[PET-MAD-S 1.6+D3(BJ) (machine-learned potential)] Ga3P2Sb (space group I-4m2), -3% biaxial strain in the (110) plane: volume = 21.8 Å3/atom
[GLLB-SC] Zr2S3Se (space group P3m1): effective mass of electrons = 0.63 m_0
[r2SCAN+D3(BJ)] AlBiSb2Te6 (space group R3m), biaxially strained by +0.8% in the (0001) plane: volume = 32.0 Å3/atom
[MACE-MPA-0 (machine-learned potential)] FeO12Pb4RuTa2 (space group I4/mmm), uniaxial strain ε = -1% along [100]: strain energy = 0.728 meV per atom, uniaxial tensile stress (negative in compression) = -1.747 GPa
[PBEsol] Ag5Au4Sn3 (space group P3m1): DOS within ~0.4 eV of E_F = 0.248 states/eV per atom
[LDA] indium phosphate (InPO4) (space group Pnma), uniaxial strain ε = +1.2% along [010]: volume = 12.2 Å3/atom [experiment: unstrained InPO4 (Cmcm): volume 11.75 Å³/atom (diffraction)]
[r2SCAN+rVV10] NbW3Se8 (space group Pmm2): heat of formation = -0.70 eV per atom
[r2SCAN] CsRbH2 (space group P4/mmm): mass density = 3.041 g/cm³, ⟨d_NN⟩ = 3.108 Å, a = 4.395 Å, c = 6.231 Å, mean Cs-site bond distance (CN = 6) = 3.110 Å
[HSE06] Li6SbPTe8 (space group Amm2): calculated band-gap energy = 0.38 eV
[PBE] iron(II) oxide (FeO) (space group P42/mmc) (remark: not the ground state): mass density = 5.825 g/cm³, ⟨d_NN⟩ = 1.915 Å, a = 2.797 Å, c = 5.234 Å, mean Fe-site bond distance (CN = 4) = 1.915 Å [experiment: FeO (wüstite, NaCl type, Fm-3m): density 5.7 g/cm³ (iron-deficient Fe1-xO)]
[SevenNet-l3i5+D3(BJ) (machine-learned potential)] paraelectric antimony sulfoiodide: volume = 28.9 Å3/atom [experiment: volume 29.49 Å³/atom (diffraction)]
[r2SCAN] PbSrTi2O6 (space group P4/mmm), at 10 GPa: direction-averaged hole mass m_h (harmonic mean) = 0.488 m_0